Calculated properties

With DFT-PBE, we obtain for the (110) surface of Nb2WCrN2 (P4mm) (6.5 Å film) (remark: doubtful) a vacuum work function of 3.8 eV. Calculations on GaBAl₂N₄ (Pm, no. 6) with DFT-PBEsol yield an average high-frequency dielectric constant of 5.055 and a n∞ (orientational average) of 2.248. With PBE+D3(BJ), we obtain for bromine replacing tellurium in ordered WS₁.₅Te₀.₅ (Pmn2₁, no. 31) (substitution level 1/4) a unit-cell edge length a of 3.218 Å, a cell length b of 5.540 Å, a unit-cell parameter c of 12.69 Å, an average distance from the dopant site to its 3 nearest neighbors of 2.649 Å and a volume change per atom of -1.370 %. Calculations on Y₄TaSbNb₂O₁₆ (C2, no. 5) with SevenNet-0 (machine-learned potential) yield a ΔHf of -3.0 eV/atom. Calculations on a VMn(110) slab (Pm-3m, no. 221) (slab thickness = 6.0 Å) with DFT-PBEsol (remark: doubtful) yield a DOS within ~0.2 eV of EF of 1.193 states/eV per atom. With DFT (LDA), we obtain for the (010) surface of Fe3CoPdNi (Amm2) (7.1 Å film) a surface energy σ of 2.8 J m⁻². With DFT (r2SCAN), we obtain for sulfur replacing nitrogen (next to 2 Nb and 4 Ta) in TaNb₂CN₂ (I4mm, no. 107) (substitution level 1/10) a DOS within ~0.4 eV of EF of 0.354 states/eV per atom. Experiment gives C (Fd-3m) a band gap of 5.6 eV (diamond). With DFT (r2SCAN), we obtain for diamond (C) a calculated E_gap of 4.4 eV. Calculations on zirconium replacing tantalum in VTaC₂ (R-3m, no. 166) (substitution level 1/7) with DFT-PBEsol yield a DOS within ~0.4 eV of EF of 0.417 states/eV per atom. Calculations on a neutral In vacancy in In2Ga5P7 (Imm2) (28-atom cell, from the pure elements) with DFT-PBEsol (remark: doubtful) yield an energy of formation of 3.8 eV. As measured, bulk HfO2 (monoclinic, P21/c) has a smallest direct gap of 5.61 eV (powder, 300 K, diffuse reflectance). With DFT-PBE, we obtain for a tetragonal HfO₂(100) slab (slab thickness = 7.1 Å) a calculated smallest valence-to-conduction band gap at the same k-point of 3.783 eV. Calculations on an AgYTe₂(100) slab (P-42₁m, no. 113) (slab thickness = 6.9 Å) with DFT-PBEsol yield an IP of 5.4 eV. Calculations on arsenic replacing oxygen (next to 3 W) in VWO₄ (P-6m2, no. 187) (substitution level 1/16) with PBE+D3(BJ) yield a DOS within ~0.4 eV of EF of 0.367 states/eV per atom, a spin polarization ratio near the Fermi energy of -21.08 %, a total magnetic moment per cell of 2.039 μ_B and a maximum site-projected spin moment of 0.419 μ_B. Calculations on a HfCu₂P₂(0001) slab (P-3m1, no. 164) (slab thickness = 12.1 Å) with RPBE yield a DOS within ~0.2 eV of EF of 0.163 states/eV per atom. Calculations on palladium replacing gold in B2 AuMg (Pm-3m, no. 221) (substitution level 1/16) with DFT-PBEsol yield a DOS within ~0.4 eV of EF of 0.274 states/eV per atom. Calculations on a BiAgO₂(010) slab (C2/m, no. 12) (slab thickness = 3.5 Å) with DFT (LDA) yield an IP of 5.1 eV. With optB86b-vdW, we obtain for RuCo (Cmcm, no. 63) a DOS within ~0.2 eV of EF of 1.288 states/eV per atom and an average electron speed at the Fermi level of 2.539 10⁵ m/s. Calculations on a GaInPSb(11-20) slab (R3m, no. 160) (slab thickness = 8.4 Å) with DFT-PBEsol yield an electron affinity of 4.0 eV. Calculations on LuY₂LaO₆ (Cm, no. 8) with DFT-PBE yield a mean bond length at the La site for 7-fold coordination of 2.507 Å and a mean bond length at the Y site for 7-fold coordination of 2.424 Å. With DFT (LDA), we obtain for a neutral nitrogen-site vacancy (site 4 of 4) in AlGa₂N₂P (Cm, no. 8) (calculated in a cell of 24 atoms) a calculated HOMO-LUMO gap of 0.000 eV. With DFT-PBEsol, we obtain for an ordered Ga₀.₄Al₀.₆(010) slab (Immm, no. 71) (slab thickness = 4.1 Å) a vacuum work function of 4.4 eV. With PBE+D3(BJ), we obtain for a 2D slab of CoFeO₄ (P2/m, no. 10) (2-layer-thick film) a ⟨dNN⟩ of 1.883 Å, a thickness between the outermost atoms of 6.553 Å and an average interlayer spacing of 4.601 Å. Calculations on a Sn₄Pd(001) slab (Ccce, no. 68) (slab thickness = 9.8 Å) with DFT-PBE yield a ⟨dNN⟩ of 2.726 Å, a film thickness measured between the outermost atomic centers of 8.430 Å and a separation of the closest pair of atoms of 2.683 Å. Calculations on Bi₄Ca₈SO (Cmmm, no. 65) with DFT-PBEsol yield a ΔHf of -1.4 eV/atom.